Simulation summary

Formula & Symmetry & Case & Method & Remark & Result & observed \\
\hline
GeSeS & I212121 & - & G0W0@r²SCAN & - & calculated minimum direct gap minus fundamental gap from G0W0, excluding exciton binding 0.14 eV & - \\
Ga₄SnS₇ & Pmn2₁, orthorhombic & - & DFT (r2SCAN) & - & formation enthalpy -0.7 eV atom⁻¹ & - \\
Ti3NbIn2C2 & P3m1 & (01-11) surface & DFT (r2SCAN) & - & surface energy γ 2.0 J/m² & - \\
(110) CaPbAl₄O₈ surface & Imm2, orthorhombic & - & DFT (r2SCAN) & - & surface energy γ 1.4 J/m² & - \\
Mn₃Pd₅Sn₂ & R3̄m, rhombohedral & - & DFT (r2SCAN) & - & formation enthalpy -0.5 eV atom⁻¹ & - \\
BaPdS₂ & Cmcm, orthorhombic & - & hybrid DFT (HSE06) & - & atomic volume 26 Å^3/atom & - \\
(110) BiCu₃Ni₄O₁₂ surface & Im3̄, cubic & - & DFT (r2SCAN) & - & surface energy γ 1.2 J/m² & - \\
Mg7Al22O40 & Cm & - & derived from r²SCAN and from diffusion Monte Carlo on cohesion (with LDA's fixed nodes) & - & E_coh/V (DMC) 0.656 eV/Å³ & - \\
Ba₄BiAsO & I4mm, tetragonal & - & r²SCAN+rVV10 & - & atomic volume 35 Å^3/atom & - \\
HoTa₇O₁₉ & P6̄c2, hexagonal & - & DFT (r2SCAN) & - & bulk modulus K 202 GPa & - \\
HfVSi & I4/mmm & - & DFT (r2SCAN) & - & atomic volume 16 Å^3/atom & - \\
(310) ordered Cd₀.₈Zn₀.₂S surface & I4̄, tetragonal & - & r²SCAN+rVV10 & - & surface energy γ 0.8 J/m² & - \\
zinc-blende GaAs & F-43m & - & AFQMC on cohesion (with the RPA's size correction) & - & AFQMC atomization energy per atom 3.39 eV atom⁻¹; correlation share of E_coh 48.7 % & cohesive energy 651 kJ/mol (298 K, from formation enthalpies) \\
CrB-type ThPt & - & - & DFT (r2SCAN) & - & formation enthalpy -1.3 eV atom⁻¹ & - \\
Nb₂MnFe₃ & P6₃/mmc, hexagonal & - & DFT (r2SCAN) & - & density 8.22 g/cm^3; ΔE vs. competing phases 36 meV atom⁻¹; cohesive energy (E_coh) 5.05 eV atom⁻¹; electronic density of states at the Fermi level N(EF) 0.76 per eV per atom & - \\
K2Pb2Se3 & C2/c & (20-1) surface & r²SCAN+rVV10 & - & surface energy γ 0.3 J/m² & - \\
AlIr₂O₆ & P321, trigonal & - & DFT (r2SCAN) & the magnetic order is undecided & maximum local moment m_max 0.46 μB; magnetization 0.00 T; abs((N_↑ − N_↓)/(N_↑ + N_↓)) at EF 0.00 %; E(lowest non-FM order) − E(FM) -3 meV per magnetic atom & - \\
WFe₂ Laves phase & - & - & r²SCAN+DMFT at 600 K with a fixed double counting & - & share of the density of states projected onto magnetic ions at the poorer gap edge in dynamical mean-field theory (0 if there is no gap or a wide band sets it) 0.00 % & - \\
CaLaCoNbO₆ & Pc, monoclinic & - & DFT (r2SCAN) & - & shear modulus 65 GPa; tensile modulus 171 GPa & - \\
Sr₂Bi₂S₅ & P3̄m1, trigonal & - & rev-vdW-DF2 & - & atomic volume 27 Å^3/atom & - \\
Ca₃AsN & Pm3̄m, cubic & - & DFT (r2SCAN) & - & atomic volume 21 Å^3/atom & Ca3AsN (Pnma): volume 21.45 Å³/atom (diffraction) \\
TaBO₄ (tantalum borate) & I4₁/amd, tetragonal & - & DFT (r2SCAN) & - & magnetization M 0.0 μB per atom & - \\
Co₃Al & Fm3̄m, cubic & - & DFT (r2SCAN) & - & density 7.48 g/cm^3; ΔE vs. competing phases 43 meV atom⁻¹; cohesive energy (E_coh) 4.67 eV atom⁻¹; electronic density of states at the Fermi level N(EF) 0.71 per eV per atom & - \\
MnRh & Pm3̄m, cubic & - & DFT (r2SCAN) & - & formation enthalpy -0.4 eV atom⁻¹ & - \\